First-principles data

a-In–Ga–Zn–O with cation ratio In:Ga:Zn = 5:1:3, O atom (bonded to 2 In, 1 Ga and 1 Zn; 3.62 Å from the defect) at interstitial H (charge -1; as a hydroxyl; nearest metals Ga at 2.4 Å, Ga at 2.5 Å, In at 2.6 Å, Zn at 3.0 Å and In at 3.1 Å)
functional: r²SCAN
remark: such values missed their lab check; a learned potential made the glass; it may ionize in a larger cell; metals trap two of the electrons, and in HSE06 such forms are almost never as stable as charge +1; includes a lasting rearrangement of the glass
nuclear quadrupole coupling constant C_Q of ¹⁷O: 2.45 MHz
EFG asymmetry parameter η: 0.88

gaseous NbOBr, name: bromooxoniobium
functional: r2SCAN-D4//ωB97X-D3(BJ)
remark: the singlet is spin-contaminated, so the true gap is probably about twice this
E(singlet) − E(triplet): 0.22 eV

InGaZnO₄ in a low-density amorphous state at 5.53 g/cm³, H atom (neighbours Ga at 1.53 Å (which has 3 O); nearest O at 2.35 and 2.49 Å) at interstitial H (charge -1; as H on metal; nearest metals Ga at 1.5 Å, Ga at 2.5 Å, Zn at 2.8 Å, Ga at 3.3 Å and Ga at 3.4 Å)
functional: r²SCAN
remark: such values missed their lab check, which had only other elements; a learned potential made the glass; usually not the lowest form at this charge; includes a lasting rearrangement of the glass
C_Q (e²qQ/h) of ²H: 0.084 MHz
EFG asymmetry parameter η: 0.11

Cs (single atom) / free-standing pristine 1L 1T-PtSe₂, where it lands, in a periodic sheet of 48 atoms
functional: r2SCAN+rVV10
remark: the spin state depends on the k-mesh
highest occupied molecular orbital (HOMO) energy with respect to the vacuum on the atom's side of the sheet: -3.13 eV
LUMO level, with the atom-side vacuum level as zero: -2.90 eV

Si(100)-(2×1), with one H on each dimer atom, etch step F2(g) → F (on a further Si and a further Si) + F (on the site's own Si), with the surface's Si-Si parted (the first reaction of F2 near the Si-Ge dimer bond of (*Ge)2(*GeH)SiH; Ge in place of three of the site's Si neighbours), 1.18 nm² cell
functional: r2SCAN+rVV10
remark: not checked against measurements
energy change from the separated reactants to the product: -6.14 eV

a-In–Ga–Zn–O with cation ratio In:Ga:Zn = 1:3:2, Ga atom (bonded to 4 O; 2.34 Å from the defect) at interstitial H (charge -1; as a hydroxyl; nearest metals Ga at 2.3 Å, Zn at 2.5 Å, Ga at 2.8 Å, Zn at 2.8 Å and Ga at 2.9 Å)
functional: r²SCAN
remark: such values missed their lab check; a learned potential made the glass; metals trap two of the electrons, and in HSE06 such forms are almost never as stable as charge +1
⁷¹Ga quadrupole coupling constant (C_Q): 20.0 MHz
EFG asymmetry parameter η: 0.46

a-In–Ga–Zn–O with cation ratio In:Ga:Zn = 5:1:6, O atom (bonded to 1 In and 2 Zn; 2.84 Å from the defect) at an O vacancy (charge 0; the missing O was bonded to 4 In; nearest metals In at 1.5 Å, In at 2.1 Å, In at 2.2 Å, In at 2.6 Å and Zn at 3.7 Å)
functional: r²SCAN
remark: such values missed their lab check; a learned potential made the glass
nuclear quadrupole coupling constant C_Q of ¹⁷O: -5.74 MHz
EFG asymmetry parameter η: 0.42

polar orthorhombic (Pca21) Hf₀.₅Zr₀.₅O₂ with Gd on 3.12% of the cation sites and F on 1.56% of the anion sites, stress-free, one quasi-random Zr16Hf15GdO63F cell, uniform polarization reversal with oxygen crossing the cation planes, through Pbcm
functional: LDA
remark: not checked against measurements
energy barrier for polarization reversal: 144.8 meV per formula unit
energy of the switched state relative to the initial state, with the dopant sites unchanged: 0.5 meV per formula unit
½ΔP on switching, c-axis component: 65.8 μC/cm2

perovskite SrTiO3 with 1 Zn for Ti and 2 La for Sr in 4 formula units, lowest arrangement found, stress-free, space group P1, pseudocubic axes a ≤ b ≤ c
functional: LDA
remark: not checked against measurements
a: 3.871 Å
b-axis lattice constant: 3.877 Å
unit cell parameter c: 3.880 Å
formula unit volume Vfu: 58.23 Å3
⟨B–X–B⟩ angle (B = octahedral cation, X = bridging anion): 160.5 deg
greatest deviation of any interaxial angle from 90°: 0.2 deg

a-In–Ga–Zn–O with cation ratio In:Ga:Zn = 1:2:1, O vacancy (charge +1; the missing O was bonded to 2 In and 1 Ga; nearest metals Ga at 1.9 Å, In at 2.2 Å, In at 2.3 Å, Zn at 2.9 Å and In at 3.7 Å)
functional: LAK on r2SCAN geometries
remark: not checked against measurements; a learned potential made the glass; this form is never the stable one in HSE06
RMS field spread σB of the whole In, Ga and H EPR hyperfine pattern about its center of gravity: 80.0 mT
rms width of the whole ESR spectrum from In, Ga and H hyperfine coupling with the dominant nucleus omitted: 44.6 mT
spin-density participation ratio normalised to a cell of about 170 atoms: 0.050

Ti₃B₄ [Immm]
functional: PBEsol
a: 3.0218 Å
b lattice parameter: 3.2272 Å
unit-cell parameter c: 13.6494 Å
experiment: a = 3.259, b = 13.73, c = 3.032 Å (powder X-ray diffraction, on the paper's own axes)

(Mg, Si)-codoped w-Al₀.₆₇Sc₀.₃₃N with Mg on 8.33% and Si on 8.33% of cation sites, stress-free, one quasi-random Al24Sc16Si4Mg4N48 cell
functional: r²SCAN
remark: not checked against measurements
lattice constant a: 3.272 Å
c lattice parameter: 5.018 Å

Al_2 cluster on the clean MgO(100) surface, lowest form found, unreacted with the surface
functional: r2SCAN+rVV10
remark: this method missed its lab check
Eb/n relative to isolated adatoms (positive = attractive): 0.66 eV
energy cost of splitting off one atom as an isolated adatom: 1.31 eV
formation energy per metal atom (reference: bulk metal): 1.61 eV
average energy per atom needed to remove all atoms of the cluster from the surface to vacuum as free atoms: 2.13 eV

the gas-phase dissociative electron attachment e⁻ + Si(SiH3)3 → Si(SiH3)2 + SiH3⁻
functional: r2SCAN-D4//ωB97X-D3(BJ)
remark: not checked against measurements
0 K thermochemical limit for the reaction: 1.55 eV

amorphous Al₂O₃ film between (110)-oriented molybdenum electrodes, O atom (bonded to 3 Al at 1.83 to 1.91 Å and 1 Mo at 2.23 Å; 2.2 Å into the amorphous Al2O3 from the electrode's outer plane) in a stack
functional: PBEsol ΔSCF on r2SCAN geometries
remark: atoms' shifts narrowly missed their lab check; one small model of the interface; the stack has a lower, rebuilt form; the shift's zero is unsure by a few tenths of an eV
O 1s peak shift toward higher binding energy from the average position in a-Al₂O₃ at 3 to 5.5 Å from the metal surface: -0.05 eV
initial-state O 1s binding-energy shift, referenced to the average in the a-Al₂O₃ at 3–5.5 Å from the metal: 0.48 eV
final-state part of the O 1s CLS (vs. a-Al₂O₃ mean, 3–5.5 Å from the metal): -0.53 eV

short-circuited TaN(111)/HfO₂(001)/TaN(111) capacitor with a polar Pca2_1 film and N-terminated electrodes, 8 cation planes thick, rock-salt TaN strained to fit the film, abrupt single-domain model, polarization counted from cubic fluorite
functional: r2SCAN+rVV10
remark: not checked against measurements; an electrode reconstructed
out-of-plane polarization Pz of the film's central structure, evaluated at zero field with cubic fluorite as the reference: 73.2 μC/cm2
electric displacement at the centre of the film: 77.1 μC/cm2
εzz at the film center (relative to bulk at the same in-plane lattice): -1.0 %

monoclinic zirconia, C_O defect, charge -1, spin 1/2, on the O site with 4 Zr at a mean 2.21 Å, about C1 symmetry, nucleus: O with 4 Zr at 2.16 to 2.25 Å, 2.69 Å from the atom with the most spin
functional: r2SCAN on HSE06 geometries
remark: this charge is never the stable one; in a test radical the isotropic part was over 25% off the all-electron value
isotropic ¹⁷O HFCC: -11.0 MHz
¹⁷O anisotropic hfi parameter (A∥ − a)/2: -5.38 MHz

CH₃Cl adsorbate on PtSi(011) with Si termination, indexed with axes b < a < c
functional: rev-vdW-DF2
remark: this method missed its lab check on binding energies
adsorption free energy in the harmonic approximation at 200 °C and 10 Pa: 0.71 eV
adsorption free energy in the harmonic approximation at 300 °C and 10 Pa: 0.91 eV
adsorption free energy in the harmonic approximation at 400 °C and 10 Pa: 1.11 eV

isolated Ru adatom on the bare AlN(101̄0) surface
functional: transition-state theory on HSE06//r2SCAN+rVV10 with r2SCAN+rVV10's prefactor
remark: the same calculation in r2SCAN+rVV10 missed its lab check on barriers; functionals disagree on its spin
hopping rate per path in the second easiest direction at 25 °C: 1.9e-06 s⁻¹
hopping rate per path in the second easiest direction at 100 °C: 0.0076 s⁻¹
hopping rate per path in the second easiest direction at 250 °C: 95 s⁻¹
hopping rate per path in the second easiest direction at 400 °C: 18000 s⁻¹

a-In–Ga–Zn–O with cation ratio In:Ga:Zn = 4:1:1, Ga atom (neighbours O at 1.82, 1.83 and 1.88 Å; nearest metal Ga at 2.98 Å; 2.65 Å from the defect) with the most spin in its sphere at an O vacancy holding one H (charge 0; as H on metal; the missing O was bonded to 3 In and 1 Ga; nearest metals In at 2.1 Å, In at 2.4 Å, Ga at 2.6 Å, In at 3.0 Å and In at 3.0 Å)
functional: LAK on r2SCAN geometries
remark: a learned potential made the glass; this form is never the stable one in HSE06
atomic s spin population ρs in the PAW sphere: 0.098 electrons
on-site p spin magnetisation within the PAW radius: 0.116 electrons
d component of the site-projected spin magnetisation (PAW sphere): 0.005 electrons

a-In–Ga–Zn–O with cation ratio In:Ga:Zn = 2:2:1, O atom (bonded to 2 In and 1 Ga at 1.89 to 2.31 Å), defect-free, quenched sample 1
functional: LAK on r2SCAN geometries
remark: such values missed their lab check; a learned potential made the glass
nuclear quadrupole coupling constant C_Q of ¹⁷O: -3.54 MHz

bare W(110), reaction MoO2Cl2 → MoO2Cl* + Cl*, 1.13 nm² cell
functional: rev-vdW-DF2//r2SCAN+rVV10
remark: not checked against measurements
E(adsorbed products) − E(separated reactants), with the surface annealed: -4.95 eV

alpha-Al2O3 [R-3c], Mg on Al's site next to interstitial H, charge -1, spin 1/2, about C3 symmetry, nucleus: Al with 6 O at 1.86 to 1.98 Å, 2.77 Å from the atom with the most spin, mean of 3 alike
functional: r2SCAN on HSE06 geometries
remark: this charge is never the stable one
²⁷Al quadrupolar coupling constant: -3.72 MHz
spin-up minus spin-down electron count in the atom's Voronoi cell: -0.001 electrons

BH₂OC(CH₃)(CHC(CH₃)(O))(ads) → BHOC(CH₃)(CHC(CH₃)(O))(ads) + H(ads) on Ru(101̄1)
functional: rev-vdW-DF2
remark: further bonds break past the saddle
d(B–H) at the transition state for the bond being cleaved: 1.70 Å
ν_imag of the transition state (magnitude, slab frozen): 248 cm^-1
net charge on the adsorbate at the saddle point (Bader partitioning): -0.83 e
ΔE_ZPE‡ for the forward reaction: -0.06 eV